[DFT (r2SCAN)] HfTaAl2 in #123: out-of-plane (c-axis) ρλ product = 9.574 10⁻¹⁶ Ω m²
[DFT (r2SCAN)] rhombohedral Al4C3 in R-3m, +1% biaxial strain in the (10-10) plane (remark: without LO-TO splitting): highest phonon wavenumber at q = 0 (without LO–TO splitting) = 860 1/cm [measured: unstrained Al4C3 (R-3m): highest zone-centre phonon = 864.4 cm⁻¹ (powder, Raman)]
[PBE0] Sn3Ge3SeSTe4 in #8 (remark: doubtful: the cells may differ in a second way, such as a distortion that only some of them made, so their differences needn't come from the stated change): calculated band gap = 1.04 eV
[optPBE-vdW] ZrTiPd in #129: electronic density of states near the Fermi level (within about 0.2 eV) = 0.889 states/eV per atom, G_VRH = 46.80 GPa, polycrystalline Young's modulus (Hill) = 125.3 GPa, second-order elastic constant C11 = 191.1 GPa, second-order elastic constant C12 = 84.30 GPa, second-order elastic constant C13 = 115.4 GPa
[WC] ordered K0.5Rb0.5GaF3 in #1 (remark: doubtful: it includes the strain energy of another functional's geometry): excess enthalpy over a mechanical mixture of P-1 RbGaF3 and P-1 KGaF3 = 1.770 meV atom⁻¹
[PET-OMAD-S (machine-learned potential)] 4H-silicon carbide, P = 2.5 GPa (remark: without LO-TO splitting): highest phonon wavenumber at q = 0 (without LO–TO splitting) = 911 1/cm [measured: SiC (3-layer polytype, F-43m) at ambient pressure: highest zone-centre phonon = 795 cm⁻¹ (Raman)]
[BEEF-vdW] Ta4NiCo in #97, +1% [001] uniaxial strain: average volume per atom = 15.8 Å³/atom
[DFT-PBEsol] Rb3YI6 in #148: calculated band gap = 3.48 eV